## Cd2Sb2O7 [Fd-3m]
GGA-PBEsol results
volume: 12.5 Å³ per atom

## TlBi2 [#191]
r2SCAN meta-GGA results
volume: 32.0 Å³ per atom

## NaLaZr2O6 [#225]
GGA-PBE results
remark: doubtful
volume: 14.2 Å³ per atom

## BaNiS2 [#129], +2% axial strain in the [001] direction
r2SCAN meta-GGA results
volume: 22.1 Å³ per atom
observed: unstrained BaNiS2 (P4/nmm): volume 21.82 Å³/atom (diffraction)

## La2Ni2In [#127]
GGA-PBE results
volume: 22.6 Å³ per atom

## Hf3Ir [#194], pressurized to 5 GPa
GGA-PBEsol results
volume: 18.4 Å³ per atom

## NbMo3C2N2 [#156]
r2SCAN+D3(BJ) results
volume: 10.3 Å³ per atom

## hafnium zirconate [#4]
GGA-PBEsol results
volume: 11.1 Å³ per atom

## Pb2TeS [#74]
GGA-PBEsol results
volume: 28.6 Å³ per atom

## SnGe3 [#186], -1.5% axial strain in the [0001] direction
DFT-LDA results
volume: 25.1 Å³ per atom

## LuAlO3 [R3c], +1.6% biaxial strain in the (0001) plane
PET-MAD-S 1.6 (machine-learned potential) results
volume: 10.2 Å³ per atom

## CuGaI4 [I-4]
GGA-PBE results
volume: 41.9 Å³ per atom
observed: volume 35.91 Å³/atom (diffraction)

## Mo3Si5C8 [#156], +0.75% equibiaxial strain in (0001)
DFT-LDA results
volume: 11.1 Å³ per atom

## Cd3B2Ge3C2 [#187], pressurized to 1.5 GPa
SevenNet-l3i5 (machine-learned potential) results
volume: 15.3 Å³ per atom

## SnGe [#51]
PBE+D3(BJ) results
volume: 29.4 Å³ per atom

## Au4GaPb [#146], pressurized to 3 GPa
SevenNet-l3i5 (machine-learned potential) results
volume: 20.1 Å³ per atom

## In3Ga2As5 [I-4m2], -1% biaxial strain in the (100) plane
CHGNet 0.3.0 (machine-learned potential) results
volume: 27.1 Å³ per atom

## ilmenite NaSbO3 [R-3]
GGA-PBE results
volume: 13.7 Å³ per atom
observed: volume 12.92 Å³/atom (diffraction)

## elemental silver
rSCAN results
volume: 17.2 Å³ per atom
observed: volume 17.06 Å³/atom (diffraction)

## La3Al3N2O6 [Cm], -3% uniaxial strain along [010]
GGA-PBEsol results
volume: 14.7 Å³ per atom

## TaSiC2 [#6]
PET-MAD-S 1.6 (machine-learned potential) results
volume: 12.2 Å³ per atom

## Pt6GeTa [#123], pressurized to 1.5 GPa
PET-OMat-S (machine-learned potential) results
volume: 15.7 Å³ per atom

## ScY2AlO6 [R3]
WC results
volume: 12.0 Å³ per atom

## ZnBiF6 [#148], -2.4% axial strain in the [0001] direction
GGA-PBE results
volume: 17.2 Å³ per atom